Simulation summary

When K2MnCl6 (Fm-3m) is measured, the volume is 24.92 Å³/atom (diffraction).
Q: What does r2SCAN+U give for K2MnCl6 [Fm-3m]?
A: The volume is 25.4 Å³/atom.

Q: What does r²SCAN give for Ni2PtCu [I4/mmm]?
A: The volume is 12.1 Å³/atom.

Task: estimate the r²SCAN result for Ti3FeIr2 [P4/mmm].
Answer: volume 14.4 Å³/atom

Q: What does r2SCAN+rVV10 give for K3Ho2ErSe6 [C2/m]?
A: The volume is 28.0 Å³/atom.